Computed values

According to DFT (PBEsol), rhombohedral double perovskite Ba2BiTaO6 (-1% equibiaxial strain in (10-10)) has a min. optical phonon freq. at Γ (imag. as negative) of 62.72 cm^-1, an average high-frequency dielectric constant of 5.701 and a static refractive index n(0) averaged over directions of 2.388.

According to r2SCAN meta-GGA, Nb5Fe in P4/mmm (+0.8% biaxial strain in the (001) plane) has a computed electronic band gap of 0.0 eV.

According to DFT (PBEsol), W2AlC in P6_3/mmc (-0.75% equibiaxial strain in (10-10)) has a DOS within ~0.2 eV of EF of 0.595 states/eV per atom, an elastic strain energy of 1.816 meV per atom and an average in-plane stress (σxx + σyy)/2 (tensile > 0) of -3.224 GPa.

At the DFT (PBEsol) level, NbRu4Mo in P-6m2 shows a VRH shear modulus G of 121.6 GPa, a Hill-averaged Young's modulus of 320.2 GPa, a free-carrier plasma energy averaged over all directions of 4.417 eV, an unscreened plasma energy in the basal plane of 3.833 eV, a bare c-axis plasma frequency ωp,c of 5.399 eV and an orientationally averaged ρλ figure of merit of 13.95 10⁻¹⁶ Ω m².

According to PET-OMat-S (machine-learned potential), RbY2TlTe4 in P-6m2 has a single-crystal elastic constant C44 of 16.65 GPa, a Poisson's ratio νH in the Hill approximation of 0.256, a vL (polycrystal) of 3.010 km s⁻¹, a transverse wave speed cT in a polycrystalline solid of 1.723 km s⁻¹ and a θD from the mean sound velocity of 171.6 K.

According to r2SCAN meta-GGA, K2NiF4-type Ba2ZrO4 has a V/N of 17 A^3/atom. In experiments on Ba2ZrO4 (I4/mmm), the volume is 17.16 Å³/atom (diffraction).

At the HISS level, HfFe2Sn in Fm-3m shows a V/N of 14 A^3/atom.

At the r2SCAN+D3(BJ) level, Bi3SbS4F4 in Pm shows a formation energy from the elements of -1.4 eV per atom.

According to HSE06 hybrid DFT, Be2ZnHgS4 in P-42m (+1% biaxial strain in (001), no Poisson relaxation) has a computed smallest valence-to-conduction band gap at the same k-point of 2.938 eV, an elastic strain energy of 1.931 meV per atom and an average in-plane stress (σxx + σyy)/2 (tensile > 0) of 1.664 GPa.

According to rev-vdW-DF2, AlB2-type YB2 in P6/mmm has a DOS within ~0.4 eV of EF of 0.345 states/eV per atom.

According to HSE06 hybrid DFT, HfTiZn4 in Pmmm has a computed electronic band gap of 0.0 eV.

According to r2SCAN+SOC, MnAl2 in P4/mmm has a magnetic moment of 0.6 μB per atom.

At the DFT-LDA level, AuAgBr6 in P312 shows a single-crystal elastic constant C44 of 10.56 GPa, a Poisson's ratio νH in the Hill approximation of 0.413, a vL (polycrystal) of 3.024 km s⁻¹, a transverse wave speed cT in a polycrystalline solid of 1.163 km s⁻¹ and a θD from the mean sound velocity of 133.7 K.

At the HSE06 hybrid DFT level, Mo3AsP2 in P-6m2 shows a computed electronic band gap of 0.0 eV.

According to r2SCAN+D3(BJ)-ATM, CuAlGaO4 in Imma has a computed electronic band gap of 0.0 eV. Experimentally, CuAlGaO4 (phase not stated) has a band gap of 1.87 eV.

According to PET-OMat-S (machine-learned potential), ordered Mg0.75Hg0.25Te in P-43m (+3% [001] uniaxial strain) has a V/N of 35 A^3/atom.

According to DFT-LDA, YScAuAg in F-43m has a V/N of 20 A^3/atom.

At the MACE-MPA-0 (machine-learned potential) level, Sr2ScSbO6 in I4/m (+1.6% equibiaxial strain in (110)) shows an elastic strain energy of 6.441 meV per atom and an average in-plane stress (σxx + σyy)/2 (tensile > 0) of 4.657 GPa.

According to DFT (PBEsol), CaCu5-type SrPt5 (+2.4% equibiaxial strain in (10-10)) (remark: without LO-TO splitting) has a highest phonon wavenumber at q = 0 (without LO–TO splitting) of 212 cm^-1.

At the DFT (PBEsol) level, GaBF4 in I-42m shows a computed smallest valence-to-conduction band gap at the same k-point of 4.925 eV.

According to RS-DDH, AgNO3 in P2_12_12 has a computed smallest valence-to-conduction band gap at the same k-point of 4.242 eV.

According to vdW-DF-cx, MoRh2Zn in P4/mmm has a min. optical phonon freq. at Γ (imag. as negative) of 135.1 cm^-1.

At the HSE06 hybrid DFT level, Ruddlesden-Popper Ba2SnO4 in I4/mmm shows a computed electronic band gap of 4.3 eV.

At the r2SCAN meta-GGA level, CdZn4S4Se in I-4m2 shows a min. optical phonon freq. at Γ (imag. as negative) of 51.13 cm^-1, an average high-frequency dielectric constant of 5.658, a static refractive index n(0) averaged over directions of 2.379 and a refractive index difference ne − no of 0.009.

At the DFT (PBEsol) level, NbWMo2Se8 in Pmm2 (remark: doubtful: it includes the strain energy of another functional's geometry) shows a formation energy from the elements of -0.7 eV per atom.

According to r2SCAN meta-GGA, MnScAlS2Se2 in P1 (remark: doubtful) has a directionally averaged hole effective mass (harmonic mean) of 1.845 m_e.

At the WC level, Ba2ZnAsP in Ima2 shows an electron effective mass of 0.41 m_e.

At the SCAN level, Y6InBiC2 in Fm-3m shows a V/N of 24 A^3/atom.

According to DFT (PBEsol), Mg3NbSbO8 in R3m (remark: doubtful: two programs disagree under PBEsol) has a refractive index difference ne − no of 0.057.

According to SCAN+rVV10, Mg5InAl in P4/mmm (remark: doubtful: the k-mesh, or the interpolation on it, may be too coarse) has a DOS within ~0.2 eV of EF of 0.322 states/eV per atom.

According to rigid-ion Morse (force field), ZnTiO3 in Cmc2_1 (remark: doubtful: it relaxed to a cell whose proportions differ from the given one's by over 8%) has a V/N of 10 A^3/atom.

At the HSE06+D3(BJ) level, ordered AuBr0.5I0.5 in P-42_1m (+0.5% [110] uniaxial strain) (remark: doubtful: it relaxed to a cell whose proportions differ from the given one's by over 8%) shows a V/N of 29 A^3/atom.